HfZnNa2O4 (C2/m); HSE06@PBE; calculated bandgap 4.76 eV
InBP2 (P3m1), (11-20) surface, 7.2 Å film; LDA; calculated bandgap 0.62 eV
(10-10)-oriented InMg5 surface (P-62m), slab thickness = 14.4 Å; revPBE; calculated bandgap 0.00 eV
thallium vanadium sulfide (I-43m); r2SCAN0; calculated bandgap 3.54 eV [measured: band gap = 1.76 eV (cubic, photoconductivity)]
ZrNbCN (R3m), (11-20) surface, 8.0 Å film; PBEsol; calculated bandgap 0.00 eV
CdBiO2Br (P21/m); HSE06@PBE; calculated bandgap 3.52 eV [measured: CdBiO2Br (alloy, I4/mmm): band gap = 2.76 eV (nanostructure, diffuse reflectance)]
ordered W0.5Mo0.5S2 (Pmma), nanosheet, 2 ML; PBE+D3(BJ); calculated bandgap 1.20 eV [measured: W0.5Mo0.5S2 (alloy, P63/mmc): band gap = 2.2 eV (1 layer, 300 K, scanning tunnelling spectroscopy)]
zinc-blende GaN (F-43m), (110) surface, 6.4 Å film; HSE06@PBE; calculated bandgap 2.81 eV [measured: bulk GaN (cubic, F-43m): band gap = 3.3 eV]
GeSiCSn (P3m1), (11-20) surface, 7.4 Å film; PBE; calculated bandgap 0.18 eV
(110)-oriented ordered Ba0.5Sr0.5O surface (P4/mmm), slab thickness = 13.6 Å; HSE06@PBE; calculated bandgap 3.27 eV
wurtzite CdSe (P63mc), (10-10) surface, 18.7 Å film; HSE06@PBE; calculated bandgap 1.75 eV [measured: bulk CdSe (P63mc): band gap = 1.7 eV (300 K)]
Sn2PbO3 (Pmmn), nanosheet, 2 ML; rev-vdW-DF2; calculated bandgap 1.48 eV